Simulation summary

PBEsol gives NaGaSeTe (space group P4mm) (remark: doubtful) a density of states within about 0.2 eV of the Fermi energy of 0.389 states/eV per atom. r²SCAN gives TaWMoN3 (space group R3) (+0.75% biaxial strain in the (0001) plane) a density of states within about 0.2 eV of the Fermi energy of 0.483 states/eV per atom, an elastic strain energy of 2.291 meV per atom and a mean in-plane stress σ∥ (positive = tensile) of 4.843 GPa. PBEsol predicts that FeZnB₈ (space group C2/m) has a density of states within about 0.2 eV of the Fermi energy of 0.264 states/eV per atom. PBE predicts that CoCu (space group P-3m1) has a density of states within about 0.2 eV of the Fermi energy of 0.554 states/eV per atom, a Fermi-surface average of vF of 4.726 10⁵ m/s, a spin polarisation in the vicinity of the Fermi level of -43.48 %, a highest spin magnetic moment among all atomic sites of 1.633 Bohr magnetons, a direction-averaged Drude plasma frequency of 6.421 eV and a bare in-plane plasma frequency ωp,ab of 6.695 eV. PBE predicts that NiO (space group Fm-3m) (remark: not the ground state) has a density of states within about 0.2 eV of the Fermi energy of 0.541 states/eV per atom, a Fermi-surface average of vF of 2.876 10⁵ m/s, a spin polarisation in the vicinity of the Fermi level of 9.90 % and a highest spin magnetic moment among all atomic sites of 1.468 Bohr magnetons. As measured, it has an ordered moment of 1.9 μB (rhombohedrally distorted rocksalt, antiferromagnetic, for Ni, 7.7 K, neutron powder diffraction). PBEsol gives a two-dimensional structure of SbTaSe₄ a density of states within about 0.2 eV of the Fermi energy of 0.178 states/eV per atom. PBE gives NiPt₃Pd₂Au₂ (space group Fmm2) a density of states within about 0.2 eV of the Fermi energy of 1.327 states/eV per atom, a spin polarisation in the vicinity of the Fermi level of -41.51 % and a highest spin magnetic moment among all atomic sites of 0.834 Bohr magnetons. r²SCAN gives CoAl3 (space group Pm-3m) (+1.5% uniaxial strain along [111]) a density of states within about 0.2 eV of the Fermi energy of 0.332 states/eV per atom, a Fermi-surface average of vF of 5.757 10⁵ m/s, an elastic strain energy of 1.720 meV per atom and a longitudinal stress in uniaxial tension (+) or compression (−) of 2.913 GPa.